Calculated properties

1. tetragonal lanthanum orthoantimonate [I4_1/a]: HSE06 theoretical energy band gap 4.68 eV
2. tetragonal PtAu2Zn3 [P4/mmm], in the unit cell of NiAu2Zn3: PBEsol theoretical energy band gap 0.00 eV
3. rhombohedral lanthanum scandium oxide [R3c]: GW (G₀W₀@r²SCAN) theoretical energy band gap 6.39 eV; vs experiment: LaScO3 (Pnma): band gap 6.0 eV (onset of optical conductivity)
4. TiPtCu [P4/nmm]: r²SCAN+SOC theoretical energy band gap 0.00 eV
5. monoclinic ZrTiTe4 [P2/m], shear strain of +3.6% between the [010] and [100] directions: HSEsol theoretical energy band gap 0.00 eV
6. orthorhombic bismuth sulphide: evGW0@r²SCAN theoretical energy band gap 1.92 eV; vs experiment: band gap 1.3 eV (direct)
7. cubic Zn2LaCu [F-43m]: vdW-DF2 theoretical energy band gap 0.00 eV
8. Pt3CdAg [P2/m]: HSE06 theoretical energy band gap 0.00 eV
9. trigonal CdHg5Te6 [P3m1], uniaxially strained by -1.6% along [0001]: PBEsol theoretical energy band gap 0.00 eV
10. rhombohedral YPdAg4 [R3m]: HSE06 theoretical energy band gap 0.00 eV
11. tetragonal SnZr3 [I4/mmm]: MS-B86bl theoretical energy band gap 0.00 eV; vs experiment: SnZr3 (A15, Pm-3n): band gap 0 eV (a metal, no gap)
12. orthorhombic Ba2GaSi5In2 [Amm2]: WC theoretical energy band gap 0.00 eV